Calculations on ruthenium at the copper position in tetragonal CaCuO2 (P4/mmm) (1 of 8 replaced) with r2SCAN yield an a of 3.870 Å, a c-axis lattice parameter of 3.165 Å, an avg. dopant–NN distance (4 neighbors) of 1.935 Å and a per-atom volume change ΔV/V_0 of 1.949 %.
Calculations on tetragonal YTiNbIr2 (I-4m2) with r2SCAN yield an a of 4.344 Å and a c-axis lattice parameter of 10.51 Å.
With r2SCAN, we obtain for Hf substituting for Mo (8-fold site) in Mo6Cr7 (R-3m) (1 in 24) an a of 4.813 Å, a c-axis lattice parameter of 26.38 Å, an avg. dopant–NN distance (8 neighbors) of 2.748 Å and a per-atom volume change ΔV/V_0 of 0.722 %.
With r2SCAN, we obtain for rhombohedral TaNb5Co7 (R3m) (remark: doubtful: the cells may be in different spin or electronic states, so their differences needn't come from the stated change) an a of 4.833 Å and a c-axis lattice parameter of 25.95 Å.
With r2SCAN, we obtain for germanium at the aluminum position (next to 3 Mg and 6 Y) in trigonal MgYAl (P31m) (1 of 9 replaced) an a of 7.343 Å, a c-axis lattice parameter of 4.526 Å, an avg. dopant–NN distance (9 neighbors) of 3.025 Å and a per-atom volume change ΔV/V_0 of -1.018 %.
With r2SCAN, we obtain for tantalum on a lattice site in Al (doped with 1.85% tantalum) (remark: doubtful: the cells may differ in a second way, such as a distortion that only some of them made, so their differences needn't come from the stated change) an a of 3.997 Å.
Calculations on copper at the silver position in monoclinic La6AuAg (C2/m) (1 of 4 replaced) with PBEsol yield an a of 7.467 Å, a unit cell dimension b of 7.523 Å, a c-axis lattice parameter of 9.103 Å, an avg. dopant–NN distance (8 neighbors) of 3.102 Å and a per-atom volume change ΔV/V_0 of -0.951 %.
Calculations on gold at the cadmium position in orthorhombic CdHg3S4 (Pmn2_1) (1 of 4 replaced) with r2SCAN yield an a of 8.353 Å, a unit cell dimension b of 7.222 Å, a c-axis lattice parameter of 6.828 Å, an avg. dopant–NN distance (4 neighbors) of 2.466 Å and a per-atom volume change ΔV/V_0 of -0.954 %.
Calculations on indium at the germanium position (site 7 of 9) in triclinic Sn4Ge9Si3 (P1) (1 of 18 replaced) with r2SCAN yield an a of 4.089 Å, a unit cell dimension b of 7.231 Å, a c-axis lattice parameter of 14.31 Å, an avg. dopant–NN distance (4 neighbors) of 2.648 Å and a per-atom volume change ΔV/V_0 of 1.275 %.
Calculations on oxygen at the nitrogen position in triclinic W2NCl8 (P-1) (1 of 4 replaced) with r2SCAN+rVV10 yield an a of 6.227 Å, a unit cell dimension b of 6.296 Å, a c-axis lattice parameter of 6.921 Å, an avg. dopant–NN distance (2 neighbors) of 1.843 Å and a per-atom volume change ΔV/V_0 of -0.337 %.
With r2SCAN+rVV10, we obtain for orthorhombic ZrSnS4 (Pmn2_1) an a of 3.661 Å, a unit cell dimension b of 6.423 Å and a c-axis lattice parameter of 11.87 Å.
Calculations on Sr3Ca2Sb3 (P63/mcm) with r2SCAN yield an a of 9.424 Å and a c-axis lattice parameter of 7.145 Å.
Calculations on Mg5Ag2Zn (Pbam) with r2SCAN yield an a of 5.865 Å, a unit cell dimension b of 11.19 Å and a c-axis lattice parameter of 4.595 Å.
Calculations on TiV2Pt9 (P4/mmm) with r2SCAN yield an a of 3.908 Å and a c-axis lattice parameter of 11.73 Å.
Calculations on tetragonal RaAgSF (P4/nmm) with HSE06 yield an a of 4.340 Å, a c-axis lattice parameter of 9.553 Å, a calculated density of 7.103 g/cm3, an average nearest-neighbour interatomic distance of 2.703 Å and a shortest interatomic distance d_min of 2.693 Å.
Calculations on cubic BaSiF6 (Fm-3m) with HSE06 yield an a of 8.569 Å, a calculated density of 2.950 g/cm3, an average nearest-neighbour interatomic distance of 1.804 Å and a shortest interatomic distance d_min of 1.692 Å. When BaSiF6 (rhombohedral, R-3m) is measured, the density is 4.29 g/cm³.
Calculations on tetragonal Mg2Si (P4/nmm) with r2SCAN yield an a of 4.157 Å, a c-axis lattice parameter of 6.877 Å, a calculated density of 2.143 g/cm3, an average nearest-neighbour interatomic distance of 2.684 Å and a shortest interatomic distance d_min of 2.667 Å. Experiment gives Mg2Si (antifluorite, Fm-3m) a density of 1.99 g/cm³.
Calculations on silicon at the tin position (site 2 of 2) in triclinic SnGe5 (P1) (1 of 6 replaced) with r2SCAN yield an a of 4.096 Å, a unit cell dimension b of 8.197 Å, a c-axis lattice parameter of 9.164 Å, an avg. dopant–NN distance (4 neighbors) of 2.425 Å and a per-atom volume change ΔV/V_0 of -1.747 %.
Calculations on strontium at the barium position in monoclinic Ba2ThAg2Se5 (C2/m) (1 of 6 replaced) with r2SCAN yield an a of 14.42 Å, a unit cell dimension b of 4.390 Å, a c-axis lattice parameter of 10.35 Å, an avg. dopant–NN distance (7 neighbors) of 3.324 Å and a per-atom volume change ΔV/V_0 of -1.001 %.
With r2SCAN, we obtain for orthorhombic W2Mo4RuIr (Pmmm) an a of 4.950 Å, a unit cell dimension b of 4.951 Å, a c-axis lattice parameter of 5.010 Å, a calculated density of 14.13 g/cm3, an average nearest-neighbour interatomic distance of 2.544 Å and an average distance from W to its 14 nearest neighbors of 2.886 Å.
Calculations on Ti4Ag3 (I4/mmm) with r2SCAN yield an a of 2.900 Å, a c-axis lattice parameter of 28.46 Å, a calculated density of 7.144 g/cm3, an average nearest-neighbour interatomic distance of 2.835 Å and a shortest interatomic distance d_min of 2.787 Å.
With r2SCAN, we obtain for fluorine at the oxygen position in cubic LaOH (F-43m) (1 of 8 replaced) an a of 5.693 Å, an avg. dopant–NN distance (4 neighbors) of 2.549 Å and a per-atom volume change ΔV/V_0 of 1.036 %.
With r2SCAN, we obtain for platinum at the gold position in tetragonal AuCuIn2Te4 (I-4) (1 of 5 replaced) an a of 6.316 Å, a c-axis lattice parameter of 12.65 Å, an avg. dopant–NN distance (4 neighbors) of 2.616 Å and a per-atom volume change ΔV/V_0 of -0.684 %.
With r2SCAN, we obtain for tetragonal TiVCrMn (P4mm) an a of 2.916 Å, a c-axis lattice parameter of 5.925 Å, a calculated density of 6.781 g/cm3 and an average nearest-neighbour interatomic distance of 2.510 Å.
With r2SCAN, we obtain for magnesium at the gallium position in trigonal GaAl5As2Sb4 (P3m1) (1 of 4 replaced) an a of 4.231 Å, a c-axis lattice parameter of 21.08 Å, an avg. dopant–NN distance (4 neighbors) of 2.723 Å and a per-atom volume change ΔV/V_0 of 0.484 %.
With r2SCAN+D3(BJ), we obtain for Sc substituting for Nb (site 2 of 2) in NbSe2 (P63/mmc) (1 in 12) an a of 3.498 Å, a c-axis lattice parameter of 24.93 Å, an avg. dopant–NN distance (6 neighbors) of 2.682 Å and a per-atom volume change ΔV/V_0 of 1.351 %.
Calculations on arsenic at the selenium position (site 1 of 2) in monoclinic Tl2Hg3Se4 (C2/c) (1 of 16 replaced) with r2SCAN yield an a of 12.24 Å, a unit cell dimension b of 6.976 Å, a c-axis lattice parameter of 13.59 Å, an avg. dopant–NN distance (2 neighbors) of 2.544 Å and a per-atom volume change ΔV/V_0 of -0.792 %.
With r2SCAN, we obtain for copper at the cobalt position in cubic TiIrCo4 (F-43m) (1 of 16 replaced) (remark: doubtful) an a of 6.630 Å, an avg. dopant–NN distance (6 neighbors) of 2.371 Å and a per-atom volume change ΔV/V_0 of 0.251 %.
Calculations on P substituting for O (site 1 of 3) in Ba2Hf3O8 (C2/m) (1 in 16) with HSE06 yield an a of 12.23 Å, a unit cell dimension b of 6.625 Å, a c-axis lattice parameter of 5.635 Å, an avg. dopant–NN distance (3 neighbors) of 2.703 Å and a per-atom volume change ΔV/V_0 of 3.287 %.
Calculations on antimony at the hafnium position in orthorhombic Rb2Ag2HfS4 (C222) (1 of 4 replaced) with HSE06 yield an a of 6.171 Å, a unit cell dimension b of 13.65 Å, a c-axis lattice parameter of 6.142 Å, an avg. dopant–NN distance (4 neighbors) of 2.490 Å and a per-atom volume change ΔV/V_0 of 1.116 %.
With r2SCAN, we obtain for rhombohedral ScSbNi2O6 (R3) an a of 5.163 Å and a c-axis lattice parameter of 14.06 Å. Experiment gives it a = 5.169, c = 14.014 Å (powder, 300 K, synchrotron X-ray diffraction).
With r2SCAN, we obtain for niobium at the tantalum position (next to 12 Co and 4 Ta) in tetragonal TiTa3Co8 (P-4m2) (1 of 6 replaced) an a of 4.767 Å, a c-axis lattice parameter of 6.726 Å, an avg. dopant–NN distance (16 neighbors) of 2.832 Å and a per-atom volume change ΔV/V_0 of 0.167 %.